DFT results

r²SCAN gives the (10-2) surface of BaCuTe2 (space group P21/c) a specific surface energy of 0.2 J/m2.
phonons at Γ and the response to a field (r2SCAN+rVV10) predicts that α-PbBiVO5 has an ε_static as supplied to AMSET of 26.5 and an effective polar-optical-phonon (POP) energy of 42 meV.
r²SCAN gives AgGaGeO4 (space group #161) an incompressibility of 45 GPa.
r2SCAN+rVV10 predicts that ordered HgTe0.8Se0.2 (space group #160) has a D_calc of 7.88 g/cm³, a signed distance to the hull of all other phases (positive above) of 14 meV per atom, an E_coh of 1.81 eV/atom and a total density of states (TDOS) at EF of 0.01 per eV per atom.
TASK gives CuHg2GaS4 (space group #82) a theoretical energy difference ΔEg between the smallest direct and fundamental band gaps in TASK of 0.00 eV.
r²SCAN gives CdIn3AsTe4 (space group #1) an ion-clamped dielectric constant of 9.26.
r2SCAN+rVV10 predicts that BaCaMgAs2 (space group Cmc21) has a D_calc of 4.18 g/cm³, a signed distance to the hull of all other phases (positive above) of -35 meV per atom and an E_coh of 3.80 eV/atom.
G₀W₀@r2SCAN predicts that chalcopyrite-type LiPN2 has a smallest direct bandgap in single-shot GW (G₀W₀) with spin–orbit effects of 6.88 eV and a theoretical direct QP gap minus fundamental QP gap (G_0W_0, SOC included) of 0.93 eV.
r²SCAN gives FeCo2 (space group #123) a ρλ of 7.7 10⁻¹⁶ Ω m², a resistivity times electron mean free path along the axis where the product is smallest of 7.4 10⁻¹⁶ Ω m², a highest ρλ among the transport axes of 8.6 10⁻¹⁶ Ω m² and a transport spin polarization (negative if minority spins dominate) of 70 %.
r²SCAN gives cristobalite-type BAsO4 an incompressibility of 58 GPa. When it is measured, the bulk modulus is 49 GPa (powder, high-pressure X-ray diffraction).
r²SCAN predicts that ordered HgSe0.75S0.25 (space group #160) has a D_calc of 7.76 g/cm³, a signed distance to the hull of all other phases (positive above) of 17 meV per atom, an E_coh of 1.79 eV/atom and a total density of states (TDOS) at EF of 0.01 per eV per atom.
phonons at Γ and the response to a field (r2SCAN+rVV10) predicts that CsBi5S8 (space group #12) has an ε_static as supplied to AMSET of 52.0 and an effective polar-optical-phonon (POP) energy of 26 meV.
r²SCAN predicts that orthorhombic SrGe2 has a κL along a at 300 K (BTE, r2SCAN) of 0.99 W/mK, a r2SCAN lattice thermal conductivity κL in the b direction at 300 K from the phonon Boltzmann equation of 1.24 W/mK, a lattice thermal conductivity along the c axis at 300 K (BTE, r2SCAN) of 1.13 W/mK, a Λ50 at 300 K (phonon BTE, r2SCAN) of 22.7 nm, a lattice contribution to the thermal conductivity at 300 K (directional average, single isotope per element, r2SCAN + BTE) of 1.13 W/mK and a relative weight of four-phonon processes in the scattering of heat-conducting phonons at 300 K (r2SCAN Boltzmann transport) of 8.5 %.
r²SCAN gives Y6CoNi (space group #26) a D_calc of 5.13 g/cm³, a signed distance to the hull of all other phases (positive above) of 17 meV per atom, an E_coh of 4.38 eV/atom and a total density of states (TDOS) at EF of 0.85 per eV per atom.
GGA-PBEsol predicts that the (10-12) surface of NaCd2 (space group P6/mmm) has a work function φ of 3.2 eV.
ensemble Monte Carlo (on r2SCAN's valleys corrected by HSE06) predicts that Zn5SeS4 (space group I-4m2) has a (v_peak − vd(2E_peak))/v_peak for electrons of 35 %, an electron vd,max of 1.84 10⁷ cm/s, a field strength at which the electron drift velocity rises to 90% of its maximum of 48 kV/cm, an electron drift mobility in the field direction from Monte Carlo simulation of 540 cm²/(V s), a field Ep at the maximum of the electron velocity-field characteristic of 62 kV/cm and an average carrier energy for electrons under a 100 kV/cm applied field of 0.794 eV.
GGA-PBEsol gives ScZrOs2 (space group #225) a resistivity ρ at 300 K of 5 μΩ·cm.
r2SCANh predicts that SrCa3La2As2O12 (space group #1) has an ion-clamped dielectric constant of 3.78, a lowest optical phonon frequency at Γ of 95 cm⁻¹ and a maximum zone-center phonon frequency with LO-TO splitting of 736 cm⁻¹.
linear response in r2SCAN predicts that ordered PtCd0.5Zn0.5 (space group #123) has a λ of 0.15.
r²SCAN predicts that Zr3N (space group #167) has a magnetic moment per atom of 0.0 μB per atom.
r2SCAN+rVV10 gives the (100) face of Li2ZnSnSe4 (space group #7) a specific surface energy of 0.5 J/m2.
isotropic Eliashberg theory in r2SCAN gives NdRu2B2 (space group #70) (spin-orbit: if heavy) a superconducting critical temperature Tc from the isotropic Eliashberg equations of 1.0 K.
r²SCAN predicts that Pm2S3 (space group R-3c) has a volume of 28 Å3/atom.
PBEsol, from the optical spectrum gives AlNb3N4 (space group #221) (wavelength: 800, thickness: 10) an intraband plasma energy ħω_p of 8.36 eV.